Formula & Space group & Case & Method & Remark & Result & measured \\
\hline
LaGaSe2 & R-3m & - & r²SCAN & - & bulk elastic modulus 37 GPa & - \\
BeZnGe2As4 & I-4 & - & Boltzmann equation in r²SCAN & - & anisotropy factor κ_lat(max)/κ_lat(min) at T = 300 K from the BTE with the r2SCAN meta-GGA 1.13; 300 K lattice thermal conductivity (LTC) in the lowest-κ direction from r2SCAN Boltzmann transport calculations 26.01 W m-1 K-1; r2SCAN average phonon linewidth-to-frequency ratio at 300 K 0.4 %; lattice thermal conductivity (κxx + κyy + κzz)/3 at 300 K (r2SCAN, BTE) 28.27 W m-1 K-1 & - \\
Gd3CuO6 & P-1 & temperature: 300 & Boltzmann equation in r²SCAN+U & without scattering by spins & average κ_lat (r2SCAN+U, 300 K) 3.53 W m-1 K-1; minimum over directions of the lattice thermal conductivity κl at 300 K from Boltzmann transport using r2SCAN with a Hubbard U correction 2.96 W m-1 K-1; κ_lat anisotropy ratio (max/min) at 300 K from BTE calculations using r2SCAN with a Hubbard U correction 1.36 & - \\
BaNi2P3 & Cmcm & - & r²SCAN & - & bulk elastic modulus 61 GPa & - \\
rhombohedral perovskite LaAlO3 & - & - & Boltzmann equation in r²SCAN & - & r2SCAN BTE coherent share of κ_lat at 300 K 7.60 %; anisotropy factor κ_lat(max)/κ_lat(min) at T = 300 K from the BTE with the r2SCAN meta-GGA 1.25; 300 K lattice thermal conductivity (LTC) in the lowest-κ direction from r2SCAN Boltzmann transport calculations 9.20 W m-1 K-1; r2SCAN average phonon linewidth-to-frequency ratio at 300 K 2.1 %; average lattice thermal conductivity at 300 K (r2SCAN) 9.96 W m-1 K-1 & thermal conductivity 0.32 W/(cm K) (single crystal, substrate at superconducting YBCO bolometer operating temperature) \\
Sr2Mg16In & R3m & (10-11)-oriented surface & r²SCAN & - & γ_surf 0.70 J/m2 & - \\
Ba3W2O9 & C2/c & - & HSE & - & cell volume per atom 14.3 Å3/atom & Ba3W2O9 (R-3c): volume 14.80 Å³/atom (diffraction) \\
Sc3Te2S2 & C2/m & - & the Boltzmann equation for a metal (r²SCAN, scaled by Ziman's formula, with PBEsol's spin-orbit correction) & - & Ziman resistivity ρe-ph at T = 77 K (r²SCAN plus SOC correction, if any) 5.64 μΩ cm & - \\
MgMnZr2O6 & R3 & - & r²SCAN & - & ΔEf -3.17 eV atom⁻¹ & - \\
SrAu5Zn & I-4m2 & - & r²SCAN, from the Fermi surface & - & average unscreened plasma frequency 4.77 eV & - \\
BaPd2O4 & I41/a & (001) surface & r²SCAN & - & E_vac − EF 4.94 eV & - \\
Rb2Te3 & Pnma & - & r²SCAN+rVV10 & - & highest principal lattice thermal conductivity (LTC) at 300 K from an r2SCAN phonon BTE calculation 0.51 W m-1 K-1 & - \\
Sr4Ag3Zn & Pmm2 & - & r²SCAN, for the best-conducting or the mean polarisation & - & lowest plasmon energy ħω_p (highest-conductivity or averaged polarization) 4.30 eV & - \\
Ag2TeS3 & Cc & temperature: 600, bands: hse06, doping: 19 & Boltzmann transport at a constant relaxation time (r²SCAN's bands fitted to HSE06's, with spin-orbit coupling) & - & p-type Seebeck coefficient S (10¹⁹ cm⁻³, 600 K, CRTA) 477 μV/K; hole conductivity effective mass at 600 K and a carrier concentration of 10¹⁹ cm⁻³ 1.56 m0; Nv*K* (p-type, 10¹⁹ cm⁻³, 600 K) 1.5; peak thermoelectric power factor (PF) for holes at 600 K with a constant relaxation time of 10 fs 20.9 μW/(cm K²); doping-optimized p-type power factor along the most favorable axis at 600 K for a 10 fs scattering time 35.9 μW/(cm K²); p-type power factor anisotropy at 600 K (best-axis peak over worst-axis value at the same doping) 3.5 & - \\
Rb3MnO3 & P21/c & - & r²SCAN & - & ΔEf -1.66 eV atom⁻¹ & - \\
FeCo4 & I4/m & (1 0 0)-oriented surface & r²SCAN & - & γ_surf 2.76 J/m2 & - \\
MgZn2Te3 & Imm2 & - & phonons at Γ and the response to a field (r²SCAN+rVV10) & - & static dielectric constant εs (AMSET input) 9.2; effective POP energy 28 meV & - \\
NbAs2 & C2/m & - & r²SCAN & - & G 97 GPa; elastic modulus 235 GPa & - \\
HgCd2S3 & Cmc21 & - & HSE & - & calculated minimum direct band gap 1.58 eV & - \\
BaCaPb & Pnma & - & HSE06+D3 & - & cell volume per atom 36.4 Å3/atom & - \\
CsCOF3 & P21/c & - & HSE06+D3 & - & calculated band gap 7.98 eV & - \\
Sc3As2S & Immm & - & r²SCAN+rVV10 & - & ΔEf -1.82 eV atom⁻¹ & - \\
Ta3GaC2 & P63/mmc & (20-21)-oriented surface & r²SCAN & - & γ_surf 2.33 J/m2 & - \\
KCuZnTe2 & I-4m2 & - & HSE & - & calculated band gap 1.96 eV & - \\
Ba3ZnO4 & R-3c & - & full matrix elements in PBEsol, on HSE06's bands & - & electron mobility μe (full matrix elements) 12 cm²/(V s) & - \\
Ni2In-type Co2Ge & - & (0001)-oriented surface & r²SCAN & - & γ_surf 1.15 J/m2 & - \\
GeSbTe3 & R3m & - & rev-vdW-DF2 & - & net spin moment 0.00 μB/atom & - \\
CaBi2O5 & Pbca & - & HSE & - & calculated band gap 1.72 eV & - \\
LiTiGa6 & P4/mmm & (112) surface & r²SCAN & - & E_vac − EF 4.20 eV & - \\
Cu6Sn5 & C2/c & (100) surface & r²SCAN & - & γ_surf 0.90 J/m2 & - \\
Tm2Zn17 & R-3m & (11-20) surface & r²SCAN & - & γ_surf 1.25 J/m2 & - \\
BaIn2Pb6 & Immm & - & r²SCAN & - & ρ_calc 9.17 g/cm³; E_coh per atom 2.80 eV atom⁻¹; DOS(EF) 0.432 per eV per atom & - \\